DFT results

| compound | space group | case | method | computed bandgap energy [eV] | lab value |
|---|---|---|---|---|---|
| Al1 Ga1 Te3 | P21/m | - | r2SCAN+rVV10 | 1.0 | - |
| SiTe2 | Ibam | -0.75% biaxial strain in the (001) plane | HSE06+D3(BJ) | 0.2 | - |
| Al2 Au2 Mg1 Ni1 Zr3 | Amm2 | in the MgZr3Ir2NiAl2 lattice | WC | 0.0 | - |
| B3 N4 Sc1 | P-4m2 | in the AlB3N4 lattice | BLYP | 0.3 | - |
| SrPtTe | I41md | on the lattice of BaPtTe | r2SCAN+SOC | 0.0 | - |
| AgIn2Sb | Cm | - | HSE | 0.0 | - |
| RuIr4 | R-3m | - | HSE03 | 0.0 | - |
| Al2 As3 In3 Sb2 | R3m | [1-100] axis strained uniaxially by -2% | vdW-DF-cx | 0.0 | - |
| CdAsP | I212121 | - | HSE | 1.2 | - |
| C2 N6 Si1 Y2 | C2/m | - | HSE | 3.6 | - |
| Ga2AlAs3 | P3m1 | - | DFT-LDA | 0.8 | - |
| C3 Si2 Zr1 | Imm2 | - | DFT-LDA | 0.3 | - |
| Cd1 O4 Zn3 | P-43m | - | HSE | 1.7 | Cd1 O4 Zn3 (alloy, P63mc): band gap 2.46 eV (film, near-band-edge luminescence) |
| Ga3 P2 Sb1 | P-4m2 | in the Al3P2Sb lattice | HSE | 1.1 | Ga3 P2 Sb1 (alloy, F-43m): band gap 1.7 eV (film, spectroscopic ellipsometry) |
| Cd3 Hg3 S2 Se4 | P-3m1 | - | HSE | 0.0 | - |
| Ag3 Ga1 O8 P2 | C2/m | - | HSE | 3.2 | - |
| β-oxalic acid (C2H2O4) | - | - | QSGW | 8.1 | - |
| Li1 Na1 Se2 Zn1 | P3m1 | - | HSE | 2.2 | - |
| AgGa4AlS8 | P-42m | - | r²SCAN | 1.7 | - |
| Al1 As2 Ga2 P1 | I-4m2 | [100] axis strained by +3%, remaining dimensions unchanged | HSE | 1.9 | - |
| Ba4 Ca1 Te5 | I4/mmm | under biaxial strain of +1.6% in the (110) plane | PBE0 | 2.9 | - |
| Hf1 In2 Li2 Zn1 | I4mm | - | HISS | 0.0 | - |
| Ag5 F1 H4 | R-3m | - | HSE | 0.8 | - |
| KICl | Cm | - | HISS | 3.5 | - |